DFT results

Within DFT-r2SCAN, ordered GaP₀.₂Sb₀.₈ in R3m is found to have a volume of 27 Å³ per atom.
Within PET-OMat-S (machine-learned potential), WRh in Pmma (+2.4% biaxial strain in the (010) plane) is found to have a volume of 15 Å³ per atom.
Within MACE-MPA-0 (machine-learned potential), Na2LaO6I in R-3 (+1% biaxial strain in the (11-20) plane) is found to have a volume of 14 Å³ per atom.
Within DFT-HSE06, Hf₂WNi in P4/mmm is found to have a volume of 17 Å³ per atom.
Within PET-OMAD-S (machine-learned potential), CdZn2SSe2 in Cm (+3% uniaxial strain along [100]) is found to have a volume of 23 Å³ per atom.
K2AgLiTeSe in I212121 was studied in PET-MAD-S 1.6 (machine-learned potential), where its volume equals 28 Å³ per atom.
Within Stillinger-Weber (force field), ordered ZnS₀.₅Te₀.₅ in P3m1 is found to have a volume of 24 Å³ per atom.
Within SCAN+rVV10, CeFeGe₃ in I4mm is found to have a volume of 17 Å³ per atom.
Pt2Au in I4/mmm was studied in optB88-vdW, where its volume equals 16 Å³ per atom.
AgIn₂ in Fm3̄m was studied in PET-OMAD-S (machine-learned potential), where its volume equals 23 Å³ per atom. As measured, AgIn2 (I4/mcm) has a volume of 22.17 Å³/atom (diffraction).
Within TM, hexagonal triberyllium dinitride (biaxial ε∥ = +1.2%, (0001) plane) is found to have a volume of 7 Å³ per atom. In experiments on unstrained Be3N2 (Ia-3), the volume is 6.75 Å³/atom (diffraction).
Zr3S2Se4 in R3 (at 1 GPa) was studied in r2SCAN+D3(BJ), where its volume equals 24 Å³ per atom.